First-principles data

Calculations on FeCo3Ni3 in R3m with r2SCAN meta-GGA yield a calculated band gap of 0.00 eV.

With r2SCAN+rVV10, we obtain for MgTi3N4 in Pm-3m a calculated band gap of 0.00 eV.

As measured, AgCd2GaSe4 (Pmn21) has a band gap of 1.7 eV (293 K, optical absorption edge). Calculations on AgCd2GaSe4 in I-42m with HSE06 hybrid DFT yield a calculated band gap of 1.44 eV.

Calculations on Mg2SnGeP4 in I-4 (start: r²SCAN) with GW (G₀W₀@r2SCAN) yield a calculated band gap of 2.46 eV.

In experiments on Cd3P2 (P42/nmc), the band gap is 0.55 eV (tetragonal, low (cryogenic) temperature). Calculations on alpha-Cd3P2 with r2SCAN meta-GGA yield a calculated band gap of 0.38 eV.

With evGW0, we obtain for In2GeTe in I-42d a calculated band gap of 0.48 eV.

Calculations on HfCuGe in Pnma with r2SCAN meta-GGA yield a calculated band gap of 0.00 eV.

Measurements on ZnTe0.5Se0.5 (alloy, F-43m) find a band gap of 2.3 eV. With DD-r2SCANH with spin-orbit coupling, we obtain for ordered ZnTe0.5Se0.5 in R3m a calculated band gap of 1.54 eV.

Calculations on Ca2Ni3O8 in C2/m with HSE06 hybrid DFT yield a calculated band gap of 2.48 eV.

Calculations on Co2Mn3O8 in Pmn2_1 with HSE06 hybrid DFT yield a calculated band gap of 2.23 eV.

Calculations on LaNiB3O7 in Cmme with r2SCANh yield a calculated band gap of 4.55 eV.

Calculations on CuCd2GaSe4 in I-42m (start: HSE06) with GW (G₀W₀@HSE06) yield a calculated band gap of 1.29 eV.

With G0W0 with spin-orbit coupling, we obtain for spinel Y2MgTe4 a calculated band gap of 1.67 eV.

With HSE06 hybrid DFT, we obtain for Cu2GeSeS2 in Cc a calculated band gap of 1.05 eV.

Calculations on Li2SnSiS4 in I-42m with HSE06 hybrid DFT yield a calculated band gap of 2.53 eV.

Calculations on RaCu in P6_3/mmc with r2SCAN+rVV10 yield a calculated band gap of 0.00 eV.

With an optimally tuned hybrid with spin-orbit coupling, we obtain for Tl4V2O7 in P-3m1 a calculated band gap of 3.81 eV.

Calculations on TiGeO4 in Cmmm with r2SCAN+rVV10 yield a calculated band gap of 1.70 eV.

With r2SCAN+rVV10, we obtain for LaO(O2) in Cmcm a calculated band gap of 0.81 eV.

Calculations on Cd4Te3Se in Pmm2 with DD-r2SCANH with spin-orbit coupling yield a calculated band gap of 1.46 eV.

With an optimally tuned hybrid with spin-orbit coupling, we obtain for stannite CuZn2InSe4 a calculated band gap of 1.78 eV.

Calculations on AlTaO4 in Cmmm with G0W0 with spin-orbit coupling yield a calculated band gap of 4.09 eV.

With HSE06 hybrid DFT, we obtain for Ho6WO12 in R-3 (remark: 4f levels left out) a calculated band gap of 4.44 eV.

Calculations on scheelite-type SrMoO4 in I4_1/a with HSE06 hybrid DFT yield a calculated band gap of 5.16 eV.

In experiments on GeI2 (P-3m1), the band gap is 2.59 eV (optical measurement). Calculations on GeI2 in R-3m with HSE06 hybrid DFT yield a calculated band gap of 2.60 eV.

With HSE06 hybrid DFT, we obtain for Sr2Al2O5 in Ima2 a calculated band gap of 4.70 eV.

With r2SCAN meta-GGA, we obtain for HfPtZn in Cmcm a calculated band gap of 0.00 eV.

With r2SCAN meta-GGA, we obtain for La5Ir2Pt2 in Cmce a calculated band gap of 0.00 eV.

With HSE06 hybrid DFT, we obtain for TlSb in C2/m a calculated band gap of 0.00 eV.

Calculations on Tl3GdI6 in C2 with r2SCAN meta-GGA yield a calculated band gap of 2.24 eV.

Calculations on K4Zr5O12 in P-3m1 with HSE06 hybrid DFT yield a calculated band gap of 4.64 eV.

As measured, Gd2O2Se (P-3m1) has a band gap of 3.6 eV (powder). Calculations on Gd2O2Se in P-3m1 with HSE06 hybrid DFT yield a calculated band gap of 3.20 eV.